C8H4MnO4 (P2/c): theory against experiment

Volume
- calculated, r2SCAN+rVV10: 10.16 Å³/atom
- measured: 10.66 Å³/atom (296 K, diffraction)